{"formula": "MgPt₅P", "sg": "P4/mmm", "xc": "r²SCAN", "lattice parameter a [Å]": 3.910, "c [Å]": 6.963, "ρ_calc [g/cc]": 16.07, "mean NN distance [Å]": 2.528}
{"formula": "Co₂Pt₂PdNi", "sg": "P4mm", "case": "(001) biaxial strain, ε = +1.5%", "xc": "GGA-PBEsol", "lattice parameter a [Å]": 2.698, "c [Å]": 10.69, "ρ_calc [g/cc]": 14.36, "mean NN distance [Å]": 2.600, "smallest first-neighbour distance of palladium [Å]": 2.590, "longest Pd bond length in the first coordination shell [Å]": 2.698}
{"formula": "BeCd4Se5", "sg": "I-4", "xc": "HSE", "lattice parameter a [Å]": 9.354, "c [Å]": 5.954, "ρ_calc [g/cc]": 5.441, "mean NN distance [Å]": 2.450}
{"formula": "TaCo₆Cu", "sg": "P4/mmm", "case": "+1% [001] uniaxial strain", "xc": "GGA-PBEsol", "lattice parameter a [Å]": 3.566, "c [Å]": 7.137, "ρ_calc [g/cc]": 10.95, "mean NN distance [Å]": 2.480, "smallest first-neighbour distance of tantalum [Å]": 2.521, "longest Ta bond length in the first coordination shell [Å]": 2.579}
{"formula": "Pt₆ZnSb", "sg": "P4/mmm", "case": "(001) biaxial strain, ε = +2.4%", "xc": "r²SCAN", "lattice parameter a [Å]": 4.063, "c [Å]": 7.713, "ρ_calc [g/cc]": 17.70, "mean NN distance [Å]": 2.777, "smallest first-neighbour distance of zinc [Å]": 2.753, "longest Zn bond length in the first coordination shell [Å]": 2.873}
{"formula": "InGaAl₃Sb₅", "sg": "R3m", "case": "R3m ordered phase, 14% dissimilar pairs", "xc": "r²SCAN", "lattice parameter a [Å]": 4.419, "c [Å]": 54.05, "ρ_calc [g/cc]": 4.765, "mean NN distance [Å]": 2.682}
{"formula": "GaB4As3PSb", "sg": "P1", "case": "at 12 GPa", "xc": "HSE", "lattice parameter a [Å]": 4.878, "lattice parameter b [Å]": 5.918, "c [Å]": 5.932, "ρ_calc [g/cc]": 5.706, "mean NN distance [Å]": 2.027, "smallest first-neighbour distance of boron [Å]": 1.926}
{"formula": "ScTi₂VO₆", "sg": "R3", "xc": "r²SCAN", "lattice parameter a [Å]": 5.162, "c [Å]": 14.03, "ρ_calc [g/cc]": 4.427, "mean NN distance [Å]": 1.982}
{"formula": "RbTlSc₂S₄", "sg": "P6̄m2", "xc": "HSE", "lattice parameter a [Å]": 3.820, "c [Å]": 15.05, "ρ_calc [g/cc]": 4.433, "mean NN distance [Å]": 2.767}
{"formula": "SnSi₃", "sg": "P4̄m2", "xc": "r²SCAN", "lattice parameter a [Å]": 4.031, "c [Å]": 5.755, "ρ_calc [g/cc]": 3.604, "mean NN distance [Å]": 2.438}
{"formula": "Sn₂Ta₂O₇", "sg": "C2/m", "case": "(001) biaxial strain, ε = +2%", "xc": "r²SCAN", "lattice parameter a [Å]": 8.308, "lattice parameter b [Å]": 7.026, "c [Å]": 5.385, "ρ_calc [g/cc]": 7.530, "mean NN distance [Å]": 1.948, "smallest first-neighbour distance of tantalum [Å]": 1.874, "measured": "unstrained Sn2Ta2O7 (sukulaite, Fd-3m): density = 8.33 g/cm³ (synthetic)"}
{"formula": "Ti₄GeN₂", "sg": "Cmcm", "case": "-1.5% [100] uniaxial strain", "xc": "r²SCAN", "lattice parameter a [Å]": 3.141, "lattice parameter b [Å]": 10.26, "c [Å]": 10.67, "ρ_calc [g/cc]": 5.640, "mean NN distance [Å]": 2.155, "smallest first-neighbour distance of titanium [Å]": 2.074}
{"formula": "BaZrPbO₅", "sg": "C2/c", "case": "(100) biaxial strain, ε = -1%", "xc": "HSE", "lattice parameter a [Å]": 7.381, "lattice parameter b [Å]": 9.901, "c [Å]": 7.794, "ρ_calc [g/cc]": 6.504, "mean NN distance [Å]": 2.111, "smallest first-neighbour distance of lead [Å]": 2.038}
{"formula": "MoO3-II", "sg": "P21/m", "case": "-0.5% biaxial strain in the (001) plane", "xc": "r2SCAN+rVV10", "lattice parameter a [Å]": 3.882, "lattice parameter b [Å]": 3.668, "c [Å]": 7.084, "ρ_calc [g/cc]": 4.873, "mean NN distance [Å]": 1.758, "smallest first-neighbour distance of molybdenum [Å]": 1.674, "measured": "MoO3 (P21/m): a = 3.954, b = 3.687, c = 7.095 Å (on the paper's own axes); unstrained MoO3 (molybdite, Pnma): density = 4.71 g/cm³ (299 K, X-ray density)"}
{"formula": "SrIr₂P₂", "sg": "I4/mmm", "case": "-3% [110] uniaxial strain", "xc": "r²SCAN", "lattice parameter a [Å]": 3.892, "c [Å]": 12.17, "ρ_calc [g/cc]": 9.627, "mean NN distance [Å]": 2.520, "smallest first-neighbour distance of strontium [Å]": 3.210, "longest Sr bond length in the first coordination shell [Å]": 3.612}
{"formula": "BaLaTi₂O₅", "sg": "P4/mmm", "xc": "r²SCAN", "lattice parameter a [Å]": 3.986, "c [Å]": 7.660, "ρ_calc [g/cc]": 6.167, "mean NN distance [Å]": 2.159}